How well do first-principles methods describe TlAg3S2 (Pbcn)?

Volume
- calculated, r²SCAN: 21.69 Å³/atom
- lab: 21.01 Å³/atom (diffraction)